Computed values

Task: estimate the r²SCAN result for a (111)-oriented surface of Fe$_5$Pd$_3$ (space group C2/m, #12).
Answer: surface formation energy 1.86 J/m²

Q: What does r²SCAN give for Zr2Si2SeS (space group P4mm)?
A: The formation energy is -1.27 eV per atom.

Task: estimate the r²SCAN result for Y$_7$H$_2$O$_7$F$_5$ (space group P$\bar{1}$, #2).
Answer: computed electronic band gap 4.23 eV

Task: estimate the r²SCAN result for Pt$_2$Sc$_2$O$_7$ (space group C2/c, #15).
Answer: computed E$_g$ (direct) 2.32 eV

Q: What does r²SCAN+D4 give for Ra$_5$Hg$_3$Sb (space group Cmmm, #65)?
A: The mean atomic volume is 42.4 A^3/atom.

Q: What does RPBE give for a (110)-oriented surface of Rh$_3$Cd$_2$P (space group P4$_1$32, #213)?
A: The ΔE_H (RPBE) is -0.48 eV, the RPBE adsorption energy of OH is 0.11 eV and the difference in adsorption energy (H minus OH) calculated with the RPBE functional is -0.59 eV.

Q: What does r²SCAN give for lutetium tungstate (space group R$\bar{3}$c, #167)?
A: The modulus of rigidity is 18 GPa and the E is 48 GPa.

Task: estimate the r²SCAN result for NbMo$_6$S$_8$ (space group P1, #1).
Answer: incompressibility 61 GPa

Q: What does r²SCAN+rVV10 give for hexagonal KTi3Sb4Te (space group P6/mmm)?
A: The modulus of rigidity is 9 GPa and the E is 25 GPa.

Task: estimate the r²SCAN0 result for Mg8(TeO4)(SO4)7 (space group Cmm2).
Answer: magnetic moment 0.00 μ_B/atom

Experiment gives TlDyP2Se6 (P21) a band gap of 2.03 eV (powder, diffuse reflectance).
Task: estimate the HSE result for TlDyP$_2$Se$_6$ (space group P2$_1$, #4) (remark: 4f levels left out).
Answer: computed electronic band gap 2.06 eV

Q: What does r²SCAN give for Er$_5$TlGa$_2$ (space group I4/mcm, #140)?
A: The crystal elongation from the Wulff construction is 1, the ECS flatness is 1.04, the dominant facet family's share of the equilibrium crystal shape (ECS) area is 27 %, the average surface energy of the equilibrium crystal shape is 1.25 J/m² and the particle sphericity from the Wulff construction is 0.97.

Task: estimate the r²SCAN+rVV10 result for Hf3SiO8 (space group P-43m).
Answer: magnetic moment 0.00 μ_B/atom

Q: What does r²SCAN+rVV10 give for the (0001) surface of TlInSe2 (space group P63/mmc)?
A: The ionisation energy is 4.26 eV.

Q: What does HSE give for Y2WN4 (space group Pnma)?
A: The magnetic moment is 0.00 μ_B/atom.

Task: estimate the HSEsol result for Ga$_5$IrSi$_3$O$_{15}$ (space group P2$_1$/m, #11).
Answer: formation energy -2.22 eV per atom

Q: What does r²SCAN give for La2CoN2 (space group I4/mmm) (remark: the magnetic order is undecided)?
A: The largest atom-resolved magnetic moment is 1.50 μB, the saturation magnetic polarisation J$_s$ is 0.00 T, the spin polarization ratio at the Fermi energy (absolute value) is 0.00 % and the energy gain of the FM state over the most stable alternative spin configuration is -1 meV per magnetic atom.

Task: estimate the G0W0 with spin-orbit coupling result for Zr2VW2ReO16 (space group Pm).
Answer: computed electronic band gap 4.08 eV

Q: What does r²SCAN give for Ni$_2$Cu$_5$Sn$_4$Sb$_4$ (space group Cm, #8)?
A: The crystal density is 8.08 g/cm³, the signed distance to the hull of all other phases (positive above) is 43 meV/atom, the cohesion energy is 3.50 eV per atom and the total density of states (TDOS) at E$_F$ is 0.40 per eV per atom.

Task: estimate the HSE result for WMoO$_6$ (space group R3m, #160).
Answer: magnetic moment 0.00 μ_B/atom

Task: estimate the r²SCAN result for Mg$_{11}$V$_{10}$O$_{21}$ (space group P$\bar{3}$m1, #164).
Answer: mean atomic volume 9.6 A^3/atom

Q: What does r²SCAN give for a (11$\bar{2}$0)-oriented surface of MgMnO$_3$ (space group R3c, #161)?
A: The surface formation energy is 1.63 J/m².

Task: estimate the HSE result for KNbO$_2$ (space group P$\bar{6}$m2, #187).
Answer: computed E$_g$ (direct) 2.31 eV

Q: What does GGA-PBEsol give for Ti$_5$Te$_8$ (space group R3, #146)?
A: The modulus of rigidity is 32 GPa and the E is 79 GPa.

Q: What does r²SCAN+rVV10 give for Pt$_4$AlTe$_4$Br$_3$ (space group P$\bar{3}$m1, #164)?
A: The mean atomic volume is 30.6 A^3/atom.

Q: What does r²SCAN+rVV10 give for the (11-20) surface of MgAl3As3Te (space group P3m1)?
A: The surface formation energy is 0.71 J/m².

Q: What does r²SCAN give for PbSiTeO$_6$ (space group P312, #149)?
A: The incompressibility is 126 GPa.

Task: estimate the the study of adsorption in HSE06+D4 (starting from r²SCAN's structures) result for a (0001)-oriented surface of YHfPd$_6$ (space group P6$_3$/mmc, #194).
Answer: oxygen adsorption energy E$_{ads}$ at the HSE06-D4 level -0.22 eV

Task: estimate the r²SCAN result for Mg2InIrTeO8 (space group C2).
Answer: mean atomic volume 12.0 A^3/atom

Task: estimate the r²SCAN result for V$_{\mathrm{N}}^{0}$ in KHf$_2$N$_3$ (space group P$\bar{3}$m1, #164).
Answer: vacancy-induced change in total magnetic moment 0.00 μB

Q: What does GGA-PBEsol give for a (311)-oriented surface of Ti$_{16}$Ru$_{15}$Sb (space group Fm$\bar{3}$m, #225)?
A: The surface formation energy is 2.82 J/m².

Task: estimate the r²SCAN result for La2Mo2O9 (space group P1).
Answer: modulus of rigidity 36 GPa and E 94 GPa